First-principles data

Compound, Symmetry, System, Method, Result, experimental value
Ir1 Mo3, Pm-3n, -, r²SCAN, cell parameter a 4.974 angstrom, a = 4.972 Å (Cr3Si type)
CaCu2O3, Pmmn, "Nb substituting for Ca, 1 in 8", r²SCAN, cell parameter a 4.281 angstrom; b-axis length 9.743 angstrom; c lattice constant 3.502 angstrom; mean dopant–neighbour distance over the 6 closest atoms 2.024 angstrom; volume change per atom 0.129 %, -
Cd3SSe2, P3m1, -, r²SCAN, cell parameter a 4.283 angstrom; c lattice constant 20.96 angstrom, -
Sr2CuO2Cl, R-3m, "S substituting for Cl, 1 in 4", r²SCAN, cell parameter a 4.005 angstrom; c lattice constant 27.55 angstrom; mean dopant–neighbour distance over the 6 closest atoms 3.037 angstrom; volume change per atom -0.027 %, -
La1 Lu2 O7 Ta1, Cmcm, -, r²SCAN, cell parameter a 7.465 angstrom; b-axis length 10.45 angstrom; c lattice constant 7.529 angstrom, -
Sc2Pd3Al, P-3m1, -, r²SCAN, cell parameter a 4.545 angstrom; c lattice constant 11.13 angstrom, -
Ba1 Ge4 Pd6, P-6m2, -, r²SCAN, cell parameter a 7.289 angstrom; c lattice constant 4.137 angstrom, -
Mo1 P1, P3m1, -, r²SCAN, cell parameter a 3.235 angstrom; c lattice constant 3.182 angstrom, -
C6 Si4 Ta1 Ti1, P3m1, "Ga_Si center (site 1 of 4), 1 in 16", r²SCAN, cell parameter a 3.176 angstrom; c lattice constant 15.82 angstrom; mean dopant–neighbour distance over the 4 closest atoms 2.030 angstrom; volume change per atom 0.656 %, -
C1 W2, -, "(11-20) slab, about 10 Å thick", PBEsol, cell parameter a 4.736 angstrom; b-axis length 9.009 angstrom; avg. NN distance r_NN 2.070 angstrom; geometric thickness (center to center of the outermost atoms) 8.963 angstrom, -
ordered In0.5Ga0.5P0.75Sb0.25, P1, -, r²SCAN, cell parameter a 4.105 angstrom; b-axis length 7.173 angstrom; c lattice constant 7.178 angstrom, -
Nb1 Rh1 Ta1 Ti1, P4mm, -, r²SCAN, cell parameter a 3.192 angstrom; c lattice constant 6.463 angstrom, -
Ge1 La6 S2 Te3, C2/m, "P_Te center (site 2 of 2), 1 in 9", r²SCAN, cell parameter a 7.590 angstrom; b-axis length 13.11 angstrom; c lattice constant 7.766 angstrom; mean dopant–neighbour distance over the 6 closest atoms 3.056 angstrom; volume change per atom -1.052 %, -
Rh1 Zr1, Cmcm, -, r²SCAN, cell parameter a 3.371 angstrom; b-axis length 19.72 angstrom; c lattice constant 4.349 angstrom; mass density 8.922 g/cm³; avg. NN distance r_NN 2.707 angstrom; average nearest-neighbor distance around Rh (CN = 11) 2.937 angstrom, -
TaVO5, Pnma, -, HSE06, cell parameter a 11.87 angstrom; b-axis length 5.535 angstrom; c lattice constant 6.964 angstrom, "a = 11.86, b = 5.516, c = 6.928 Å (diffraction, on the paper's own axes)"
ordered Ga1.5Al0.5NP, P1, -, r²SCAN, cell parameter a 3.499 angstrom; b-axis length 6.103 angstrom; c lattice constant 12.00 angstrom, -